Simulation summary

cubic Ni (nickel) (space group No. 229)
functional: WC
electronic DOS in a window of about ±0.2 eV centered on the Fermi energy: 1.699 states/eV per atom
mean Fermi speed: 2.623 10⁵ m/s
spin polarization near the Fermi level: -66.83 %
highest spin magnetic moment among all atomic sites: 0.593 μB
measured: Ni (fcc, Fm-3m): ordered moment = 0.6 μB (for Ni, 0 K, neutron diffraction)

alpha-PbO2-type tin dioxide (space group No. 60), under uniaxial strain of -2.25% in the [100] direction
functional: GGA-PBEsol
strain-induced change in total energy: 2.528 meV per atom
σ (uniaxial, tension positive): -2.902 GPa

cubic Li-In-Bi compound Li2InBi (space group No. 225), pressurized to 2 GPa
functional: PET-OMat-S (machine-learned potential)
shear modulus (VRH average): 20.64 GPa
Young's modulus (Voigt–Reuss–Hill average): 53.42 GPa
elastic stiffness c11: 75.99 GPa
elastic stiffness c12: 26.94 GPa
elastic stiffness c44: 18.38 GPa
VRH Poisson's ratio: 0.294

orthorhombic In-Ga compound In3Ga (space group No. 65), pressurized to 3 GPa
functional: GGA-PBE
computed energy band gap: 0.00 eV

WSO6 (space group P4/mmm)
functional: PET-OMAD-S (machine-learned potential)
elastic stiffness c44: 86.71 GPa

Sn3GeO8 (space group Immm)
functional: rigid-ion Morse (force field)
volume per atom: 11.3 Å³ per atom

Pt4SiGe3 (space group Pm)
functional: GGA-PBE
volume per atom: 16.5 Å³ per atom

GeSiO4 (space group Cc), +1.6% biaxial strain in the (001) plane
functional: GGA-PBE
volume per atom: 16.6 Å³ per atom

WMo3SSe7, sheet
functional: LAK
remark: doubtful
IP: 5.63 eV

trigonal Ag-Cu-Sn compound Ag5Cu2Sn5 (space group No. 156)
functional: DFT-LDA
electronic DOS in a window of about ±0.4 eV centered on the Fermi energy: 0.402 states/eV per atom

trigonal scandium aluminum nitride Sc5AlN6 (space group No. 164)
functional: GGA-PBEsol
compression modulus: 219 GPa

tetragonal SnSiO4 (space group No. 113)
functional: GGA-PBE
compression modulus: 205 GPa

Bi3SbS6, 2D slab
functional: GGA-PBE
computed energy band gap: 0.88 eV

rhombohedral Si2CSn (space group No. 160)
functional: DFT-LDA
volume per atom: 16.1 Å³ per atom

tetragonal Ga2PAs (space group No. 115), fixed In2PAs cell
functional: PET-OMAD-S+D3(BJ) (machine-learned potential)
shear modulus (VRH average): 33.95 GPa
Young's modulus (Voigt–Reuss–Hill average): 68.98 GPa
elastic stiffness c11: 71.71 GPa
elastic stiffness c12: -4.83 GPa
elastic stiffness c13: 4.73 GPa
elastic stiffness c33: 61.06 GPa

trigonal InGaPSb (space group No. 156), ε_biax = +1% in the (0001) plane
functional: GGA-PBEsol
(0001) out-of-plane strain: -0.441 %

ReRu9 (space group P-6m2), -1% biaxial strain in the (0001) plane
functional: MACE-MPA-0 (machine-learned potential)
strain-induced change in total energy: 6.768 meV per atom
average in-plane normal stress (+ tensile, − compressive): -7.964 GPa

orthorhombic MgHgH3F (space group No. 38)
functional: HSE06 hybrid DFT
computed minimum direct band gap: 1.717 eV

CuBr-IV (space group P4/nmm), +2.25% biaxial strain in the (001) plane
functional: PBE+D3(BJ)
remark: doubtful: the cell may not be fully relaxed
softest optical mode frequency at q = 0 (negative if unstable): 45.49 cm⁻¹
one-third of the trace of the high-frequency dielectric tensor: 5.576
directionally averaged long-wavelength refractive index: 2.361
measured: unstrained CuBr (cubic, F-43m): refractive index = 2.12; unstrained CuBr (zincblende, F-43m): electronic permittivity = 4.08

AlB2-type chromium diboride (space group No. 191), pressurized to 4 GPa
functional: AM05
remark: doubtful
volume per atom: 7.2 Å³ per atom
measured: CrB2 (P6/mmm) at ambient pressure: volume = 7.82 Å³/atom (diffraction)

tetragonal Pt-Fe compound Pt3Fe (space group No. 123)
functional: MACE-MPA-0 (machine-learned potential)
volume per atom: 15.0 Å³ per atom
measured: Pt3Fe (Pm-3m): volume = 14.42 Å³/atom (diffraction)

trigonal Zn2SSe (space group No. 156), ε_biax = -1.6% in the (0001) plane
functional: DFT-LDA
effective mass of electrons: 0.13 m_e

monoclinic Pd3RuGe2Si2 (space group No. 6)
functional: MACE-MPA-0 (machine-learned potential)
volume per atom: 15.3 Å³ per atom

Ge2Sb2O5 (space group P-3m1)
functional: DFT-LDA
computed energy band gap: 0.00 eV

cubic Ta-Fe-Ni compound Ta6FeNi (space group No. 200)
functional: SevenNet-l3i5 (machine-learned potential)
shear modulus (VRH average): 66.32 GPa
Young's modulus (Voigt–Reuss–Hill average): 180.3 GPa
elastic stiffness c11: 346.6 GPa
elastic stiffness c12: 146.7 GPa
elastic stiffness c44: 50.12 GPa
VRH Poisson's ratio: 0.359

rhombohedral titanium tungsten nitride TiWN2 (space group No. 166), pressurized to 3 GPa
functional: GGA-PBE
volume per atom: 9.8 Å³ per atom

monoclinic cadmium aluminum gallium sulfide CdAlGaS4 (space group No. 3), under uniaxial strain of +2% in the [100] direction
functional: SevenNet-0 (machine-learned potential)
volume per atom: 23.7 Å³ per atom

orthorhombic Mn-Co-Pt-Pd compound MnCoPtPd (space group No. 25)
functional: PET-OMat-S (machine-learned potential)
shear modulus (VRH average): 72.53 GPa
Young's modulus (Voigt–Reuss–Hill average): 186.2 GPa

tetragonal MnSe (manganese selenide) (space group No. 119), ε_biax = -1% in the (110) plane
functional: HSE06 hybrid DFT
highest spin magnetic moment among all atomic sites: 4.322 μB

B2 LuAu
functional: GGA-PBE
electronic DOS in a window of about ±0.2 eV centered on the Fermi energy: 0.492 states/eV per atom
mean Fermi speed: 7.163 10⁵ m/s

rhombohedral Sn5GeSi4 (space group No. 160)
functional: PET-MAD-S 1.6 (machine-learned potential)
softest optical mode frequency at q = 0 (negative if unstable): 27.67 cm⁻¹

Pb2HfTiO6 (space group P4mm)
functional: GGA-PBE
cell parameter a: 4.029 Å
lattice parameter c: 8.514 Å
crystallographic density Dx: 8.853 g cm⁻³
average distance from each atom to its closest neighbor: 2.078 Å
min. Hf–1NN distance: 1.959 Å
maximum first-shell Hf–neighbour separation r_max: 2.059 Å